At the PBEsol level, Nb6CN5 in P-31m, #162 shows a formation energy per atom of -1.21 eV/atom.
At the HSE06 level, Hf3PtCu2 in P4/mmm shows a density of states within about 0.2 eV of the Fermi energy of 0.730 states/eV per atom.
At the mBEEF level, Ta3Nb4 in I4/mmm, #139 (remark: doubtful: it includes the strain energy of another functional's geometry) shows a formation energy per atom of 0.01 eV/atom.
At the HSE06 level, IrPdNi2Si2 in P4mm shows a bulk elastic modulus of 239 GPa.
At the PBEsol level, Ag3PS4 in Pmn2_1, #31 shows an atomic volume of 20.6 Å³ per atom. As measured, it has a volume of 21.32 Å³/atom (diffraction).
According to PET-OMAD-S+D3(BJ) (machine-learned potential), YBi3S4Se2 in Pm, #6 has a Voigt–Reuss–Hill shear modulus of 23.84 GPa, an E_Hill of 59.74 GPa, a highest zone-center phonon frequency of the computed cell of 270.8 cm⁻¹, a ΔH_mix relative to Bi2S2Se (R-3m) and Y2S2Se (R-3m) of 11.45 meV/atom and a νH of 0.253.
According to r2SCAN, BeMgCd2Te4 in P-42m, #111 ((001) biaxial strain, ε = +0.8%) has an atomic volume of 31.5 Å³ per atom.
According to WC, Ba2SrCdS4 in Cmmm, #65 has a hole conductivity effective mass (directional harmonic mean) of 0.550 m0.
At the r2SCAN level, K2YBiS4 in P2/m shows a length of lattice vector a of 7.112 angstrom, a b of 4.082 angstrom, a cell length c of 7.694 angstrom, a density ρ of 3.937 g/cm^3, a mean nearest-neighbour distance of 2.888 angstrom and a conventional-cell β of 107.7 deg.
At the TPSS level, RhAl in P4_2/mmc, #131 shows a density of states within about 0.2 eV of the Fermi energy of 0.641 states/eV per atom.
At the HSE06 level, Hf2AlSi2 in Immm, #71 shows a bulk elastic modulus of 147 GPa.
According to r2SCAN, LaPtBN in P4/nmm, #129 has a phonon resistivity ρph parallel to c at room temperature of 31.00 μΩ·cm.